Calculated properties

- Fe3Co3Pt2Ni2 [P4mm]: EAM (force field) (remark: doubtful: it relaxed to a cell whose proportions differ from the given one's by over 8%; without LO-TO splitting) top zone-centre optical mode 290 cm^-1
- HgZn<sub>2</sub>Te<sub>3</sub> [Cm], Cm order: GGA-PBEsol energy relative to the Cc ordering 7.391 meV per atom, directionally averaged hole effective mass (harmonic mean) 0.101 m0
- ordered Cd<sub>0.4</sub>Zn<sub>0.6</sub>Te [I-4m2]: PET-OMat-S (machine-learned potential) lowest optical phonon frequency at Γ (imaginary shown as negative) 33.34 cm^-1
- Be<sub>2</sub>Cd<sub>3</sub>SSe<sub>4</sub> [I-4m2], -3% biaxial strain in the (001) plane: GW (G0W0@PBEsol) calculated energy gap 1.65 eV
- double perovskite Ca<sub>2</sub>LaNbO<sub>6</sub>: MACE-MPA-0 (machine-learned potential) lowest optical phonon frequency at Γ (imaginary shown as negative) -60.09 cm^-1
- Pt<sub>4</sub>Se [P-42<sub>1</sub>c]: LDA (remark: doubtful: the average over energy may be far from the value at the Fermi level itself, and can even change the other way) mean density of states in a window of roughly ±0.2 eV centred on E<sub>F</sub> 0.558 states/eV per atom
- lithium phosphate [I-42m]: r²SCAN V/N 9.5 Å3/atom; vs observed: Li3PO4 (Pnma): volume 9.85 Å³/atom (diffraction)
- NaLi2LaP2 [P-3m1]: PET-OMAD-S (machine-learned potential) incompressibility 49 GPa
- 2H-molybdenum ditelluride: LDA electron band mass 0.44 m0
- Hf2ZrN2 [R3m], at 2.5 GPa: r2SCAN-L mean density of states in a window of roughly ±0.2 eV centred on E<sub>F</sub> 0.318 states/eV per atom
- PbS [Amm2], +1.5% biaxial strain in the (001) plane, other dimensions held: PET-OMAD-S (machine-learned potential) (remark: doubtful: it relaxed to a cell whose proportions differ from the given one's by over 8%) strain energy per atom 1.511 meV per atom, mean in-plane stress (negative in compression) 0.537 GPa
- SrTaO<sub>3</sub> [I4/mcm]: r²SCAN mean density of states in a window of roughly ±0.4 eV centred on E<sub>F</sub> 0.238 states/eV per atom
- Ba<sub>3</sub>GeAlSn<sub>2</sub> [Imm2], -4.5% uniaxial strain along [100]: r²SCAN longest Al–X distance (X = first-shell neighbor) 2.669 Å, average lateral strain 1.003 %
- zircon-type ScVO4 [I41/amd], -3.6% uniaxial strain along [001], other dimensions held: r²SCAN E<sub>onset</sub> (α = 10 μm⁻¹) 4.043 eV, R(589 nm) 16.77 %, index of refraction at 589 nm 2.387, imaginary refractive index (589 nm) 0.000, index of refraction at 193 nm 2.514, imaginary refractive index (193 nm) 1.496
- Ag<sub>3</sub>CuS<sub>2</sub> [I4<sub>1</sub>/a]: DD-r2SCANH calculated minimum vertical band gap 1.950 eV, median energy of optical transitions 4.874 eV; vs observed: Ag3CuS2 (tetragonal, I41/amd): band gap 1.05 eV (298 K, direct, approximate value)
- ZrTa5B6 [C2/m], +2% biaxial strain in the (001) plane, other dimensions held: r²SCAN mean density of states in a window of roughly ±0.4 eV centred on E<sub>F</sub> 0.196 states/eV per atom, strain energy per atom 17.52 meV per atom, mean in-plane stress (negative in compression) 10.86 GPa